DFT results

Calculations on Si2CGe (P3m1) (at 4 GPa) with DFT-LDA yield an a-axis lattice constant of 3.338 angstrom, a lattice parameter c of 11.79 angstrom, a mass per unit volume of 4.108 g cm⁻³, a mean nearest-neighbour (NN) spacing of 2.035 angstrom, a minimum first-shell distance around C of 1.873 angstrom and a longest C–X distance (X = first-shell neighbor) of 2.000 angstrom.
Experiment gives SrTiO3 (perovskite, Pm-3m) a formation enthalpy of -1653 kJ/mol (galvanic cell measurements). With DFT (PBE), we obtain for strontium titanium oxide (SrTiO3) (Amm2) (remark: doubtful: it includes the strain energy of another functional's geometry) a heat of formation of -3.13 eV per atom.
Calculations on ordered Mo0.5W0.5Se2 (P-6m2) with DFT-LDA (remark: doubtful: it includes the strain energy of another functional's geometry) yield a heat of formation of -0.60 eV per atom.
With DFT (PBEsol), we obtain for ordered In0.25Ga0.75P (Cm) (+3.6% equibiaxial strain in (100), other strain components zero) an effective mass of electrons of 0.08 m_0.
Calculations on Ti4VN5 (R-3m) with TPSS (remark: doubtful: it includes the strain energy of another functional's geometry) yield a heat of formation of -1.66 eV per atom.
With r2SCAN meta-GGA, we obtain for Cd4CBr4 (I4/mmm) (on the lattice of Cd4CCl4) a mean nearest-neighbour (NN) spacing of 2.572 angstrom and an average distance from the Br site to its 4 nearest neighbors of 2.879 angstrom.
With r2SCAN meta-GGA, we obtain for Mg2Pb (P-3m1) (remark: doubtful) an avg. Fermi velocity v_F of 10.38 10⁵ m/s.
Calculations on hafnium mononitride (HfN) (P63mc) with revPBE (remark: doubtful: it includes the strain energy of another functional's geometry) yield an energy relative to the rock-salt phase of 388.8 meV per atom.